Compound  Symmetry  Method  Volume [Å³/atom]  observed
molybdenum borocarbide (Mo2BC)  Cmcm, No. 63  revPBE+D3  10.0  -
Ag2In2GeSe6  Cc, No. 9  PBE0  27.2  volume 25.76 Å³/atom (diffraction)
rock-salt lithium fluoride  -  BEEF-vdW  8.5  volume 8.17 Å³/atom (diffraction)
1T-ZrSe2  P-3m1  optB86b-vdW  25.1  -
marcasite-type osmium diantimonide  -  vdW-DF3-opt2  21.8  volume 20.95 Å³/atom (diffraction)
cubic perovskite thallium manganese chloride  Pm-3m, No. 221  r2SCAN+D4  24.7  -
beta-pyrochlore CsOs2O6  -  vdW-DF-cx  14.6  -
Cs2KMnF6  Fm-3m, No. 225  r2SCAN0  18.2  -
Tl3TaS4  I-43m, No. 217  r2SCANh  29.1  volume 28.20 Å³/atom (diffraction)
alpha-strontium metatantalate  -  MS2  13.1  volume 13.12 Å³/atom (diffraction)
MnAl2O4 spinel  Fd-3m  DFT-r2SCAN  9.8  -
Hf3Si2  P4/mbm  RPBE  18.5  -
zero-dimensional perovskite tetracesium lead hexabromide  -  vdW-DF2  45.8  volume 42.74 Å³/atom (293 K, diffraction)
AlB2-type VB2  P6/mmm  rev-vdW-DF2  7.8  volume 7.93 Å³/atom (295 K, diffraction)
TmAu2  I4/mmm, No. 139  SCAN  19.5  volume 19.69 Å³/atom (diffraction)
Ba2In2Se5  Pbca  RPBE  34.3  volume 30.57 Å³/atom (diffraction)
Be3Al2Si6O18  P6/mcc  LAK  11.7  volume 11.63 Å³/atom (diffraction)
strontium hydroxide (Sr(OH)2)  Pnma, No. 62  PET-OMATPES (a learned potential that was trained on r2SCAN), at its own relaxed structure and not DFT's  11.6  -
rock-salt magnesium sulfide  Fm-3m, No. 225  rVV10  18.0  volume 17.61 Å³/atom (diffraction)
NaLuS2  R-3m  B3LYP  22.6  volume 21.49 Å³/atom (293 K, diffraction)
B27 titanium monosilicide  -  HSEsol  14.3  -
K3Ta2AsS11  Cc, No. 9  r2SCAN0  25.4  volume 24.22 Å³/atom (100 K, diffraction)
C15 ytterbium dialuminide  -  r2SCAN+D4  19.8  -
Bi2I4O13  P212121, No. 19  r2SCAN+D4  15.6  volume 15.62 Å³/atom (163 K, diffraction)